First-principles data

Experimentally, BaTiS3 (P63/mmc) has a volume of 22.92 Å³/atom (diffraction). At the HSEsol level, BaTiS3 [P63mc] shows an average volume per atom of 22 Å3/atom. According to r²SCAN, lithium manganese dioxide [P21/c] has a net magnetization of 0.0 Bohr magnetons per atom. At the r²SCAN level, EuGaGe [P-3m1] shows a net magnetization of 0.0 Bohr magnetons per atom. According to r²SCAN, ScRh2Cu [Fm-3m] has a ρ of 9.04 g/cm^3, an energy above the lowest-energy combination of other phases of 81 meV/atom, an atomisation energy per atom of 5.20 eV per atom and a DOS at the Fermi level of 0.99 per eV per atom. At the GGA-PBE level, Ti3Co5B2 [P4/mbm] shows an E_f of -0.6 eV per atom. According to r2SCAN+rVV10, 1T-vanadium(IV) selenide has an average volume per atom of 21 Å3/atom. According to r²SCAN, RbHgF2 [I4/mmm] has a net magnetization of 0.0 Bohr magnetons per atom. Measurements on K2S2 (P-62m) find a formation enthalpy of -432.2 kJ/mol (298 K). At the r2SCAN+rVV10 level, K2S2 [P-62m] shows an E_f of -1.1 eV per atom. According to GGA-PBE, Na13Hg5 [I4/m] has a net magnetization of 0.0 Bohr magnetons per atom. In experiments on KVO3 (orthorhombic, Pbcm), the formation enthalpy is -1170 kJ/mol, or -2.425 eV/atom. At the r2SCAN+U level, potassium vanadium trioxide [R-3] shows an E_f of -2.3 eV per atom. According to r²SCAN, Ce6Ni6P17 [I-43m] has an average volume per atom of 18 Å3/atom. At the r2SCAN+U level, manganese(II) tellurite [P63mc] shows an average volume per atom of 16 Å3/atom. According to r²SCAN, Ba2Ru3In [R-3m] (remark: the magnetic order is undecided) has a site magnetic moment (max.) of 1.09 μ_B, a saturation magnetisation μ_0M_s of 0.26 T, a modulus of the electron spin polarization P(EF) of 37 % and a magnetic energy difference ΔE = E_other − EFM (lowest-energy other order) of 2.1 meV per magnetic atom. In the lab, MnTa2O6 (Pbcn) shows a volume of 11.71 Å³/atom (diffraction). According to r2SCAN+U, manganese(II) tantalate [P42/mnm] has an average volume per atom of 12 Å3/atom. At the r²SCAN level, Na2BrCl3 [R-3m] shows an average volume per atom of 27 Å3/atom. Experiment gives BaClF (P4/nmm) a volume of 23.25 Å³/atom (diffraction). According to r2SCAN+rVV10, matlockite-type BaClF [P4/nmm] has an average volume per atom of 23 Å3/atom. According to r2SCAN+rVV10, rubidium silver bismuth chloride [I4/m] has a net magnetization of 0.0 Bohr magnetons per atom. At the r2SCAN+rVV10 level, AgVCl4 [Imma] shows a site magnetic moment (max.) of 1.75 μ_B, a saturation magnetisation μ_0M_s of 0.00 T and a magnetic energy difference ΔE = E_other − EFM (lowest-energy other order) of -8 meV per magnetic atom. Experimentally, NpAs2 (P4/nmm) has a volume of 20.95 Å³/atom (diffraction). At the r²SCAN level, neptunium diarsenide [P4/nmm] shows an average volume per atom of 22 Å3/atom. At the GGA-PBE level, La2Pt9B6 [P6/mmm] shows an E_f of -0.4 eV per atom. At the r2SCAN+U level, Ni19O21 [C2/m] (remark: the magnetic order is undecided) shows a site magnetic moment (max.) of 1.74 μ_B, a saturation magnetisation μ_0M_s of 0.08 T, a modulus of the electron spin polarization P(EF) of 5 % and a magnetic energy difference ΔE = E_other − EFM (lowest-energy other order) of -49 meV per magnetic atom. According to HSE, CaY2O4 [Fd-3m] has a calculated energy band gap of 5.8 eV. At the r²SCAN level, CaPtSi [P213] shows an E_f of -1.1 eV per atom. According to GGA-PBE, LiCrCl4 [P2/c] has a site magnetic moment (max.) of 2.66 μ_B, a saturation magnetisation μ_0M_s of 0.00 T and a magnetic energy difference ΔE = E_other − EFM (lowest-energy other order) of -1 meV per magnetic atom.